Calculated properties

Calculations on MgV$_4$O$_{10}$ (space group P$\bar{1}$, no. 2) with r2SCAN+U yield a largest phonon frequency in the Brillouin zone of 977 cm⁻¹, a highest zone-centre LO frequency of 977 cm⁻¹, a centroid of the phonon DOS of 416 cm⁻¹, a Debye temperature θ$_D$ from the average phonon frequency of 798 K, a largest frequency gap in the phonon band structure of 139 cm⁻¹ and a ZPE of 77.4 meV/atom.
With r2SCAN+rVV10, we obtain for Mg5MnSb4 (space group P3m1) a largest phonon frequency in the Brillouin zone of 297 cm⁻¹, a highest zone-centre LO frequency of 263 cm⁻¹, a centroid of the phonon DOS of 150 cm⁻¹, a Debye temperature θ$_D$ from the average phonon frequency of 288 K, a largest frequency gap in the phonon band structure of 0 cm⁻¹ and a ZPE of 27.9 meV/atom.
With r2SCAN, we obtain for Ca$_3$Cu$_2$Zn$_2$P$_4$ (space group P$\bar{3}$m1, no. 164) (remark: may be too low, without LO-TO splitting) a largest phonon frequency in the Brillouin zone of 353 cm⁻¹.
With r2SCAN+U, we obtain for MgFeF$_4$ (space group Cmmm, no. 65) a largest phonon frequency in the Brillouin zone of 601 cm⁻¹, a highest zone-centre LO frequency of 601 cm⁻¹, a centroid of the phonon DOS of 288 cm⁻¹, a Debye temperature θ$_D$ from the average phonon frequency of 553 K, a largest frequency gap in the phonon band structure of 0 cm⁻¹ and a ZPE of 53.6 meV/atom.
With r2SCAN+rVV10, we obtain for AgC2N3 (space group P3121) a largest phonon frequency in the Brillouin zone of 2388 cm⁻¹, a centroid of the phonon DOS of 589 cm⁻¹, a Debye temperature θ$_D$ from the average phonon frequency of 1129 K, a largest frequency gap in the phonon band structure of 761 cm⁻¹, a ZPE of 109.5 meV/atom and an isochoric specific heat capacity (298 K) of 0.578 J g⁻¹ K⁻¹.
With r2SCAN, we obtain for ScNbNi2Sn2 (space group R3m) a largest phonon frequency in the Brillouin zone of 281 cm⁻¹, a highest zone-centre LO frequency of 280 cm⁻¹, a centroid of the phonon DOS of 186 cm⁻¹, a Debye temperature θ$_D$ from the average phonon frequency of 357 K, a largest frequency gap in the phonon band structure of 0 cm⁻¹ and a ZPE of 34.6 meV/atom.
Calculations on ZrCoBi (space group F-43m) with r2SCAN yield a largest phonon frequency in the Brillouin zone of 267 cm⁻¹, a highest zone-centre LO frequency of 267 cm⁻¹, a centroid of the phonon DOS of 163 cm⁻¹, a Debye temperature θ$_D$ from the average phonon frequency of 312 K, a largest frequency gap in the phonon band structure of 25 cm⁻¹ and a ZPE of 30.3 meV/atom. As measured, it has a Debye temperature of 314 K (polycrystal, 295 K, from elastic constants, ultrasonic speeds of sound).
With r2SCAN, we obtain for AgScSe$_2$ (space group P$\bar{3}$m1, no. 164) a largest phonon frequency in the Brillouin zone of 298 cm⁻¹, a highest zone-centre LO frequency of 297 cm⁻¹, a centroid of the phonon DOS of 130 cm⁻¹, a Debye temperature θ$_D$ from the average phonon frequency of 250 K, a largest frequency gap in the phonon band structure of 0 cm⁻¹ and a ZPE of 24.2 meV/atom.
With r2SCAN+U, we obtain for Ba$_3$YFe$_2$O$_9$ (space group P3m1, no. 156) a largest phonon frequency in the Brillouin zone of 771 cm⁻¹, a centroid of the phonon DOS of 297 cm⁻¹, a Debye temperature θ$_D$ from the average phonon frequency of 570 K, a largest frequency gap in the phonon band structure of 12 cm⁻¹, a ZPE of 55.3 meV/atom and an isochoric specific heat capacity (298 K) of 0.405 J g⁻¹ K⁻¹.
Calculations on Rb3GaO3 (space group C2/m) with r2SCAN yield a largest phonon frequency in the Brillouin zone of 644 cm⁻¹, a highest zone-centre LO frequency of 644 cm⁻¹, a centroid of the phonon DOS of 221 cm⁻¹, a Debye temperature θ$_D$ from the average phonon frequency of 424 K, a largest frequency gap in the phonon band structure of 74 cm⁻¹ and a ZPE of 41.1 meV/atom.
With r2SCAN, we obtain for Ba$_3$LaInO$_6$ (space group R$\bar{3}$c, no. 167) a largest phonon frequency in the Brillouin zone of 517 cm⁻¹, a centroid of the phonon DOS of 225 cm⁻¹, a Debye temperature θ$_D$ from the average phonon frequency of 431 K, a largest frequency gap in the phonon band structure of 0 cm⁻¹, a ZPE of 41.8 meV/atom and an isochoric specific heat capacity (298 K) of 0.319 J g⁻¹ K⁻¹.
With r2SCAN+rVV10, we obtain for Mg3MnSe4 (space group Pmn21) a largest phonon frequency in the Brillouin zone of 331 cm⁻¹, a highest zone-centre LO frequency of 331 cm⁻¹, a centroid of the phonon DOS of 182 cm⁻¹, a Debye temperature θ$_D$ from the average phonon frequency of 348 K, a largest frequency gap in the phonon band structure of 39 cm⁻¹ and a ZPE of 33.8 meV/atom.
With r2SCAN, we obtain for ZrCr$_2$ (space group Cmcm, no. 63) a largest phonon frequency in the Brillouin zone of 311 cm⁻¹, a centroid of the phonon DOS of 173 cm⁻¹, a Debye temperature θ$_D$ from the average phonon frequency of 331 K, a largest frequency gap in the phonon band structure of 0 cm⁻¹, a ZPE of 32.1 meV/atom and an isochoric specific heat capacity (298 K) of 0.360 J g⁻¹ K⁻¹.
With r2SCAN+rVV10, we obtain for AgIn$_2$PSe$_2$ (space group I$\bar{4}$m2, no. 119) a largest phonon frequency in the Brillouin zone of 331 cm⁻¹ and a highest zone-centre LO frequency of 329 cm⁻¹.
Calculations on BaAl2TeO6 (space group C2/c) with r2SCAN yield a largest phonon frequency in the Brillouin zone of 880 cm⁻¹, a highest zone-centre LO frequency of 877 cm⁻¹, a centroid of the phonon DOS of 385 cm⁻¹, a Debye temperature θ$_D$ from the average phonon frequency of 739 K, a largest frequency gap in the phonon band structure of 125 cm⁻¹ and a ZPE of 71.7 meV/atom.
Calculations on YCuO$_3$ (space group Pnma, no. 62) with r2SCAN yield a largest phonon frequency in the Brillouin zone of 667 cm⁻¹, a highest zone-centre LO frequency of 667 cm⁻¹, a centroid of the phonon DOS of 348 cm⁻¹, a Debye temperature θ$_D$ from the average phonon frequency of 668 K, a largest frequency gap in the phonon band structure of 0 cm⁻¹ and a ZPE of 64.7 meV/atom.
Calculations on Ba2AlSbO6 (space group Fm-3m) with r2SCAN yield a largest phonon frequency in the Brillouin zone of 721 cm⁻¹, a centroid of the phonon DOS of 328 cm⁻¹, a Debye temperature θ$_D$ from the average phonon frequency of 629 K, a largest frequency gap in the phonon band structure of 52 cm⁻¹, a ZPE of 61.0 meV/atom and an isochoric specific heat capacity (298 K) of 0.383 J g⁻¹ K⁻¹.
With r2SCAN+U, we obtain for Li$_5$CrCl$_8$ (space group Cmmm, no. 65) a largest phonon frequency in the Brillouin zone of 397 cm⁻¹, a highest zone-centre LO frequency of 393 cm⁻¹, a centroid of the phonon DOS of 202 cm⁻¹, a Debye temperature θ$_D$ from the average phonon frequency of 387 K, a largest frequency gap in the phonon band structure of 0 cm⁻¹ and a ZPE of 37.5 meV/atom.
Calculations on hexagonal CsMgPO$_4$·6H$_2$O with r2SCAN+rVV10 (remark: has imaginary modes) yield a largest phonon frequency in the Brillouin zone of 3389 cm⁻¹.
Calculations on A15 Nb$_3$Si (space group Pm$\bar{3}$n, no. 223) with r2SCAN yield a largest phonon frequency in the Brillouin zone of 285 cm⁻¹, a centroid of the phonon DOS of 175 cm⁻¹, a Debye temperature θ$_D$ from the average phonon frequency of 335 K, a largest frequency gap in the phonon band structure of 37 cm⁻¹, a ZPE of 32.5 meV/atom and an isochoric specific heat capacity (298 K) of 0.305 J g⁻¹ K⁻¹. As measured, it has a Debye temperature of 310 K (A15).
With r2SCAN, we obtain for CuGeON (space group Pmc2$_1$, no. 26) a largest phonon frequency in the Brillouin zone of 952 cm⁻¹, a highest zone-centre LO frequency of 951 cm⁻¹, a centroid of the phonon DOS of 391 cm⁻¹, a Debye temperature θ$_D$ from the average phonon frequency of 749 K, a largest frequency gap in the phonon band structure of 109 cm⁻¹ and a ZPE of 72.6 meV/atom.
With r2SCAN, we obtain for CaPdPt$_2$O$_6$ (space group Cmmm, no. 65) a largest phonon frequency in the Brillouin zone of 694 cm⁻¹, a highest zone-centre LO frequency of 684 cm⁻¹, a centroid of the phonon DOS of 389 cm⁻¹, a Debye temperature θ$_D$ from the average phonon frequency of 746 K, a largest frequency gap in the phonon band structure of 0 cm⁻¹ and a ZPE of 72.4 meV/atom.
With r2SCAN, we obtain for Ge7Si9 (space group Pm) a largest phonon frequency in the Brillouin zone of 491 cm⁻¹, a centroid of the phonon DOS of 273 cm⁻¹, a Debye temperature θ$_D$ from the average phonon frequency of 523 K, a largest frequency gap in the phonon band structure of 8 cm⁻¹, a ZPE of 50.7 meV/atom and an isochoric specific heat capacity (298 K) of 0.445 J g⁻¹ K⁻¹.
With r2SCAN+rVV10, we obtain for MgAs$_2$Se$_4$ (space group R$\bar{3}$m, no. 166) a largest phonon frequency in the Brillouin zone of 310 cm⁻¹, a highest zone-centre LO frequency of 310 cm⁻¹, a centroid of the phonon DOS of 137 cm⁻¹, a Debye temperature θ$_D$ from the average phonon frequency of 263 K, a largest frequency gap in the phonon band structure of 0 cm⁻¹ and a ZPE of 25.5 meV/atom.